Formula; Symmetry; System; experiment; Theory; Remark; Result
SbP₅; Cm; in the AsP₅ lattice; -; TASK; -; computed minimum direct band gap 0.700 eV
Li2MgGeSe2S2; C2; -; -; PBEsol; -; average volume per atom 22 Å^3/atom
ZrNi₂Si₂; I4/mmm; 7.5 GPa; ZrNi2Si2 (I4/mmm) at ambient pressure: volume = 13.61 Å³/atom (diffraction); LDA; -; average volume per atom 13 Å^3/atom
A-type Gd₂O₃; -; -; -; HISS; -; total magnetic moment per atom 2.8 Bohr magnetons per atom
Ca₂Cd₃Se₄Te; Cm; -; -; r²SCAN; without LO-TO splitting; highest-frequency Γ mode without LO–TO splitting 202 1/cm
In₂BP₃; Imm2; -; -; LDA; -; average volume per atom 20 Å^3/atom
rhombohedral LaAlO₃; -; (0001) plane strained biaxially by -4.5%; -; r²SCAN+D3(BJ)-ATM; -; "ΔE vs. the undeformed cell 71.19 meV atom⁻¹; average in-plane stress (tensile positive) -25.78 GPa"
SnZr3; I4/mmm; -; SnZr3 (Pm-3n): volume = 22.31 Å³/atom (diffraction); PET-MAD-S 1.6 (machine-learned potential); -; average volume per atom 22 Å^3/atom
Sr₂Si₃GeO₁₀; P1̄; -; -; DD-r²SCANH; -; computed minimum direct band gap 7.877 eV
In₂Ga₃AlSb₆; Pmm2; -; -; r²SCAN; doubtful: the gap is so narrow that the bands may be inverted; hole effective mass (harmonic mean over directions) 0.060 m_e
InGa₃As₃P; Pm; -; -; r²SCAN+rVV10; -; ΔHf -0.4 eV per atom
ZnAlBO₄; I4̄; 12 GPa; -; r²SCAN; -; "unit-cell parameter a 4.419 angstrom; lattice parameter c 6.772 angstrom; crystal density 4.197 g/cm³; mean distance to the closest neighbouring atom 1.566 angstrom; shortest B–neighbor distance in the first coordination shell 1.458 angstrom; largest B–ligand distance in the first coordination shell 1.458 angstrom"